Simulation summary

Experimentally, Cu3Se2 (P-421m) has a volume of 17.56 Å³/atom (diffraction).
Q: What does SevenNet-l3i5 (machine-learned potential) give for Cu3Se2 in R32?
A: The mean atomic volume is 17.0 Å³ per atom.

Task: estimate the r2SCAN result for Ga2AlAs3 in Cmc21.
Answer: mean atomic volume 22.8 Å³ per atom

Q: What does MACE-MPA-0 (machine-learned potential) give for zirconium iridium copper silicide (Zr₂Ir₃CuSi₄) in P4̄m2, #115 ((001) biaxial strain, ε = +3%)?
A: The mean atomic volume is 16.2 Å³ per atom.

Q: What does PBEsol give for yttrium oxide (Y₄O₃) in R3̄m, #166 (at a pressure of 4 GPa)?
A: The mean atomic volume is 15.6 Å³ per atom.